Calculated properties

PET-MAD-S 1.6 (machine-learned potential) predicts that KLaO₂ [R-3m] (at 5 GPa) has a cell volume per atom of 17.3 Å3/atom. In the lab, KLaO2 (R-3m) at ambient pressure shows a volume of 18.49 Å³/atom (diffraction).

DFT (r2SCAN) gives Ag₂InSnSb₂ [Cm] a cell volume per atom of 23.9 Å3/atom.

MS2 predicts that SrRu2Ga3 [P6/mmm] has a ΔEf of -0.29 eV atom⁻¹.

rVV10 gives Fr₄ZnAs₂ [R-3m] (on the lattice of Fr4ZnP2) a softest optical mode frequency at q = 0 (negative if unstable) of 21.82 cm-1.

GAM gives Co2Al3Si [Pn-3m] a bulk modulus of 142 GPa.

GW (G0W0@r²SCAN) gives KMg₄Sb₃ [R-3m] (+3% biaxial strain in the (0001) plane, other dimensions held) a calculated band gap Eg of 1.51 eV.

TASK gives Mg₆PbO₈ [Fm-3m] a conduction-band effective mass of 0.48 m_0.

DFT (r2SCAN) predicts that Ti₄CuZn [P4/mmm] has a density of states within about 0.2 eV of the Fermi energy of 0.736 states/eV per atom, a direction-averaged Drude plasma frequency of 3.037 eV, an unscreened plasma energy in the basal plane of 3.206 eV, an intraband plasma frequency ωp (E ∥ c) of 2.667 eV, a (ρλ)_avg over directions of 15.94 10⁻¹⁶ Ω m² and an in-plane ρ0 × λ (⊥ c) of 14.26 10⁻¹⁶ Ω m².

PBEsol+D3 predicts that Cu₂HgSnSTe₂Se [Cm] has a density of states within about 0.2 eV of the Fermi energy of 0.108 states/eV per atom.

PET-MAD-S 1.6 (machine-learned potential) predicts that ordered In₀.₄Ga₀.₆N [Imm2] has a θD from the mean sound velocity of 501.5 K.

DFT (r2SCAN) predicts that rocksalt tantalum(IV) carbide (+1.6% biaxial strain in the (110) plane) (remark: doubtful) has an intrinsic resistivity at 300 K of 24.1 μΩ cm. Measurements on unstrained TaC (fcc, Fm-3m) find a resistivity of 30 μΩ cm (pyrolytic deposit).

DFT-LDA gives ScZn2SbO6 [R3] (+1.2% uniaxial strain along [0001]) a calculated minimum direct energy gap of 2.432 eV.